DFT results

PW91 run on WSe2 (tungsten diselenide), freestanding sheet finished: theoretical band gap E_g = 1.55 eV
DFT-PBEsol run on MgS (magnesium sulfide) (P6_3mc) finished: theoretical band gap E_g = 3.33 eV
DFT-PBEsol run on TaNbMo2C2 (P3m1) finished: theoretical band gap E_g = 0.00 eV
hybrid DFT (HSE06) run on Mn2PCl (Cm) finished: theoretical band gap E_g = 0.00 eV
GW (G0W0@PBE) run on zinc-blende Si0.5Ge0.5, +3.6% shear deformation between [110] and [001] finished: theoretical band gap E_g = 0.79 eV; vs lab value: Si0.5Ge0.5 (alloy, amorphous): optical gap = 1.45 eV (film, hydrogenated a-Si,Ge:H, about 50 at.% Ge, glow discharge, Tauc plot)
DFT (r2SCAN) run on Ruddlesden-Popper strontium orthostannate (I4/mmm), (001) in-plane biaxial strain of -1% finished: theoretical band gap E_g = 3.66 eV; vs lab value: unstrained Sr2SnO4 (Cmce): optical gap = 4.6 eV (roughly, at an unstated temperature, by optical absorption)
DFT-PBEsol run on Fe2Co3Ni3 (P-4m2), (001) in-plane biaxial strain of -0.8% finished: theoretical band gap E_g = 0.00 eV
PBEsol+U run on CrF3 (chromium(III) fluoride) (R-3c) finished: theoretical band gap E_g = 2.70 eV
PBE+D3(BJ) run on InSe (indium monoselenide), freestanding sheet finished: theoretical band gap E_g = 1.37 eV
DFT-PBEsol run on B2 cesium chloride finished: theoretical band gap E_g = 5.22 eV; vs lab value: band gap = 8.3 eV (CsCl type, mostly low-temperature values)
GW (G0W0@LDA) run on PbSiC2 (P-4m2) finished: theoretical band gap E_g = 1.50 eV
DFT-PBEsol run on rhombohedral potassium niobate, uniaxial strain ε = -1% along [0001] finished: theoretical band gap E_g = 2.29 eV
SCAN run on CdCl2 (cadmium chloride) (R-3m) finished: theoretical band gap E_g = 3.98 eV; vs lab value: band gap = 6.4 eV (single crystal, near-normal-incidence reflectance)
DFT-PBEsol run on Ta5NbN6 (P-6), uniaxial strain ε = +1.2% along [11-20] finished: theoretical band gap E_g = 0.00 eV
HSE06@PBE run on Mg3CdO4 (Pm-3m), +1% biaxial strain in the (001) plane finished: theoretical band gap E_g = 2.55 eV
HSE06@PBE run on SrZrO3 (strontium zirconate) (Imma), (001) in-plane biaxial strain of -2.4% finished: theoretical band gap E_g = 5.39 eV